First-principles data

AlNb (Cmmm, No. 65) by revTPSS => calculated band gap 0.0 eV
GaLaO4Sr (I4mm, No. 107), (110) plane strained biaxially by +1.5%, remaining dimensions unchanged by HSE06@PBE => calculated band gap 5.3 eV
O4SiSn (Cmmm, No. 65), (001) in-plane biaxial strain of -2% by HSE06@PBE => calculated band gap 4.4 eV
zinc-blende CdS by GW (G₀W₀@PBE) => calculated band gap 2.0 eV; vs measured: band gap 2.42 eV (sphalerite, 298 K)
AsGaIn2P2 (P3m1, No. 156) by GW (G₀W₀@PBE) => calculated band gap 0.8 eV
OPb3Sn (Pm-3m, No. 221) by HSEsol => calculated band gap 0.0 eV
S2SeZn3 (Cm, No. 8), ordered Imm2 structure by HSE06@PBE => calculated band gap 3.1 eV
C15 Al2Ca (Fd-3m, No. 227), at 0.5 gigapascals by DFT (r2SCAN) => calculated band gap 0.0 eV
AsBInP (Pmn21, No. 31) by DFT (PBE) => calculated band gap 0.2 eV
GeO6Si2 (C2, No. 5), (100) in-plane biaxial strain of -0.8% by HSE06@PBE => calculated band gap 6.7 eV
NbO10Ta3 (Pm, No. 6) by DFT (PBE) => calculated band gap 2.8 eV
Mo2Te8TiW (Pmm2, No. 25) by r²SCAN+rVV10 => calculated band gap 0.0 eV
C4HfNb2Ti (C2/m, No. 12), (100) plane strained biaxially by -1.5%, remaining dimensions unchanged by r²SCAN+rVV10 => calculated band gap 0.0 eV
tetragonal BaC2 by HSE06@PBE => calculated band gap 2.8 eV
BaO6SrTi2 (Fm-3m, No. 225) by DFT (PBEsol) => calculated band gap 1.8 eV; vs measured: Ba0.5Sr0.5TiO3 (alloy, Pm-3m): optical gap 3.96 eV (film)
InS2ScTe (Imm2, No. 44) by hybrid DFT (HSE06) => calculated band gap 2.4 eV
BN2Sc (Pmma, No. 51), in the AlBN2 lattice by DFT-LDA => calculated band gap 0.0 eV
O2Ti (P42/nmc, No. 137) by PW91 => calculated band gap 2.5 eV; vs measured: O2Ti (anatase, I41/amd): band gap 3.2 eV (bulk)
MoSSe (P-6m2, No. 187), P-6m2 ordering, 30% unlike pairs by HSE06@PBE => calculated band gap 1.1 eV; vs measured: MoSSe (P3m1): optical gap 1.68 eV (film, 1 layer, photoluminescence)
TeSnO4 (Cmmm) by DFT (PBE) => calculated band gap 0.6 eV
ZnSiN2 (P3m1), at 9 GPa by GW (G₀W₀@PBEsol) => calculated band gap 2.1 eV
anatase-type SnO2 (I41/amd) by DFT (PBE) => calculated band gap 1.7 eV; vs measured: SnO2 (P42/mnm): band gap 3.5 eV (approximate)
Hf3AlN (Cmcm), +1.5% biaxial strain in the (001) plane by DFT (PBE) => calculated band gap 0.0 eV
Ge (R-3), at 8 GPa by PBE+D3(BJ) => calculated band gap 0.0 eV
Hf2N5Zr3 (C2/m, No. 12), +4.5% [001]/[010] shear strain by DFT (PBEsol) => calculated band gap 0.0 eV
AlAs3In2 (P3m1, No. 156) by GW (G₀W₀@PBE) => calculated band gap 0.7 eV
periclase (MgO) by GW (G₀W₀@PBE) => calculated band gap 7.2 eV; vs measured: band gap 8.0 eV (probably optical gap)
Sc3InGaN5 (Cm), -1.2% biaxial strain in the (001) plane by DFT (PBEsol) => calculated band gap 1.0 eV
Ge7Si (P3m1, No. 156), (0001) plane strained biaxially by +3%, remaining dimensions unchanged by hybrid DFT (HSE06) (remark: doubtful: the step to a band edge, which was taken from another method's bands, may not hold here) => calculated band gap 0.0 eV
SnPSe3 (P21/c), -3% uniaxial strain along [100], other dimensions held by DFT (PBE) => calculated band gap 1.2 eV; vs measured: unstrained SnPSe3 (P21/c): band gap 1.73 eV (single crystal)
WMoS2Se2 (P-6m2) by DFT-LDA => calculated band gap 0.8 eV; vs measured: WMoS2Se2 (alloy, P63/mmc): optical gap 1.74 eV (nanostructure, UV-Vis absorbance)
WMoSe2Te2 (P3m1), -2% biaxial strain in the (0001) plane by HSE06@PBE => calculated band gap 1.0 eV